When AlCu4La [Cmmm] is calculated with DFT-r2SCAN, the cell volume per atom is 16 A^3/atom.
We ran DFT-HSE06 on triclinic Ag2Mo2O7 and found that its cell volume per atom is 14 A^3/atom. In the lab, it shows a volume of 13.36 Å³/atom (diffraction).
When Cd5SeTe4 [I-4] is calculated with r2SCAN+rVV10, the cell volume per atom is 33 A^3/atom.
When Y2Co3Ge5 [Ibam] is calculated with DFT-r2SCAN, the cell volume per atom is 16 A^3/atom.